crystal	space group	system	method	remark	result	experiment
MgCrF6	R-3	-	r2SCAN+U	-	mean on site force constant (Mg) 169 N/m; mean on site force constant (Cr) 615 N/m; mean on site force constant (F) 145 N/m	-
La(CN2)F	P21/m, No. 11	-	DFT (r2SCAN)	without LO-TO splitting	highest zone-center phonon frequency 2038 cm-1	-
Na2PdH4	I4/mmm, No. 139	holes	r2SCAN+SOC	-	Seebeck coefficient at 300 K (doping 1e+18 per cm³) 671 μV/K; Seebeck coefficient at 300 K (doping 1e+19 per cm³) 473 μV/K; Seebeck coefficient at 300 K (doping 1e+20 per cm³) 277 μV/K; Seebeck coefficient at 300 K (doping 1e+21 per cm³) 102 μV/K	-
SrSi2O5	Cmce	-	DFT (r2SCAN)	-	electronic permittivity 3.19; ionic permittivity 9.22; refractive index 1.79; birefringence 0.042; reflectance below the gap 0.080; electronic polarisability 8.27 Å³ per formula unit	-
Ca3Gd4O9	R3, No. 146	-	r2SCAN and HSE06	-	strongest infrared line 338 cm-1; strongest infrared line's intensity 3485 km/mol; total infrared intensity 13103 km/mol; highest polar longitudinal frequency 644 cm-1	-
hexagonal dicobalt germanide	P63/mmc, No. 194	-	DFT (r2SCAN)	has imaginary modes; without LO-TO splitting	highest zone-center phonon frequency 300 cm-1	-
Sb2F7	P21/m, No. 11	-	r2SCAN and r2SCAN+rVV10	-	static dielectric constant 21.4	-
BaCa2Al9	R-3m, No. 166	Ca 2p3/2 core level	hybrid DFT (HSE06)	-	binding energy from the Fermi level 344.73 eV	-
Dy3BeCrS7	P63	-	r2SCAN and HSE06	-	electronic permittivity 6.68; ionic permittivity 8.20; refractive index 2.59; birefringence 0.090; reflectance below the gap 0.195; electronic polarisability 37.1 Å³ per formula unit	-
Ba2MgBiAs	Cmc21, No. 36	-	r2SCAN+rVV10	-	calculated least direct gap 0.62 eV; calculated band gap with spin-orbit coupling 0.42 eV	-
Mg2CdO3	P-3m1, No. 164	-	DFT (r2SCAN)	-	rms displacement at 298 K (Mg, c) 0.068 Å; rms displacement at 298 K (Mg, perpendicular to c) 0.070 Å; rms displacement at 298 K (Cd, c) 0.066 Å; rms displacement at 298 K (Cd, perpendicular to c) 0.069 Å; rms displacement at 298 K (O, c) 0.070 Å; rms displacement at 298 K (O, perpendicular to c) 0.071 Å	-
Sr2CoWO6 (strontium cobalt tungstate)	C2/m, No. 12	-	r2SCAN+U	has imaginary modes; without LO-TO splitting	highest zone-center phonon frequency 842 cm-1	Sr2CoWO6 (I4/m): highest zone-centre phonon = 850 cm⁻¹ (powder, 295 K, unpolarised Raman scattering)
SrIn2Se4	Cccm, No. 66	at T = 600 K	r2SCAN+rVV10	-	median free path (heat carriers) 13 nm; median speed (heat carriers) 1.7 km/s; median lifetime (heat carriers) 6.9 ps	-
HgCdS2	I-42d	-	r2SCAN+rVV10	-	rms displacement along one axis at 0 K (Hg) 0.049 Å; rms displacement along one axis at 0 K (Cd) 0.048 Å; rms displacement along one axis at 0 K (S) 0.054 Å	-
Sc3MoO6	R-3	-	r2SCAN+U	-	mean phonon frequency (Sc) 285 cm-1; mean phonon frequency (Mo) 233 cm-1; mean phonon frequency (O) 434 cm-1	-
ScNbIr2Bi2	Pmn21, No. 31	at T = 600 K	DFT (r2SCAN)	-	median free path (heat carriers) 34 nm; median speed (heat carriers) 2.1 km/s; median lifetime (heat carriers) 16 ps	-
Pt5InP	P4/mmm, No. 123	electrons	r2SCAN+SOC	The undoped crystal's own electrons and holes change the coefficient by 10 μV/K or more up to 10²¹ per cm³ at 300 K, up to 10²¹ at 600 K and up to 10²¹ at 900 K, and the second set's often at heavier doping and lower temperature too. Those values hang on the overlap, and on giving electrons and holes the same relaxation time. r2SCAN can close a real gap. HSE06 gives these bands no gap	Seebeck coefficient at 600 K (doping 1e+18 per cm³) -3 μV/K; Seebeck coefficient at 600 K (doping 1e+19 per cm³) -3 μV/K; Seebeck coefficient at 600 K (doping 1e+20 per cm³) -3 μV/K; Seebeck coefficient at 600 K (doping 1e+21 per cm³) -11 μV/K	-
ordered Ga0.5Al0.5N	P3m1, No. 156	-	DFT (r2SCAN)	-	energy above hull 8 meV/atom; cohesive energy 5.14 eV/atom; density 4.75 g/cm³	-
AlPSeS3	P1, No. 1	-	DFT (r2SCAN)	without LO-TO splitting	highest zone-center phonon frequency 539 cm-1	-
Cu4HfTe4	I-42m, No. 121	-	r2SCAN+rVV10	-	isochoric specific heat at 298 K 0.230 J/(g K)	-
TaB	Cmcm	at 300 K	DFT (r2SCAN)	-	frequency below which heat is carried (50%) 153 cm-1; frequency below which heat is carried (90%) 196 cm-1	-
RbBS3	P21/c, No. 14	-	DFT (r2SCAN)	-	mean longitudinal polar phonon 15 meV	-
HoMgIn	P-62m	holes	hybrid DFT (HSE06)	-	Seebeck coefficient at 900 K (doping 1e+18 per cm³) -27 μV/K; Seebeck coefficient at 900 K (doping 1e+19 per cm³) -26 μV/K; Seebeck coefficient at 900 K (doping 1e+20 per cm³) -25 μV/K; Seebeck coefficient at 900 K (doping 1e+21 per cm³) 25 μV/K	-
ordered BaSe0.2S0.8	Immm, No. 71	holes	HSE06+SOC	-	Seebeck coefficient at 600 K (doping 1e+18 per cm³) 700 μV/K; Seebeck coefficient at 600 K (doping 1e+19 per cm³) 502 μV/K; Seebeck coefficient at 600 K (doping 1e+20 per cm³) 307 μV/K; Seebeck coefficient at 600 K (doping 1e+21 per cm³) 128 μV/K	-
HgSnAs2	I-42d, No. 122	-	r2SCAN+rVV10	-	formation energy -0.04 eV/atom	-
antiperovskite tetramanganese nitride	-	at T = 300 K	DFT (r2SCAN)	-	cubic forces at classical thermal displacements percent of harmonic 16; four phonon percent of heat carrying phonons scattering 16; tunnelling percent of conductivity 0.00	-
Sr2ZnAs2	Cmc21	-	r2SCAN+rVV10	-	mean phonon frequency (Sr) 118 cm-1; mean phonon frequency (Zn) 123 cm-1; mean phonon frequency (As) 143 cm-1	-
BaHf2O5	C2/m, No. 12	-	DFT (r2SCAN)	-	nearest neighbours (Hf–O) 1.93 Å; nearest neighbours (Ba–O) 2.66 Å	-
Heusler ScPd2Al	Fm-3m, No. 225	-	DFT (r2SCAN)	-	superconducting gap 0.12 meV; gap spread 100 %; London penetration depth 41 nm; coherence length 770 nm; Sommerfeld coefficient with phonon enhancement 6.7 mJ/(K² mol of formula units); states of both spins at Fermi level 0.47 per eV per atom	-
NiAs-type barium oxide	P63/mmc, No. 194	-	DFT (r2SCAN)	-	electron Frohlich coupling 2.44; electron polaron binding 127 meV; electron polaron mass 0.95 m_e; mean longitudinal polar phonon 50 meV	-
HgGeS	P3m1, No. 156	-	r2SCAN+rVV10 and r2SCAN	-	largest longitudinal e 0.44 C/m²; size of hydrostatic d 10.1 pC/N; largest longitudinal g 261 mV m/N; largest thickness coupling k2 7.7 %; largest shear thickness coupling k2 8.3 %; largest clamped film e31f 0.57 C/m²	-
RbSn4S8	C2/m, No. 12	at T = 300 K	r2SCAN+rVV10	-	median speed (heat carriers along the best direction) 2.1 km/s; median lifetime (heat carriers along the best direction) 4.9 ps	-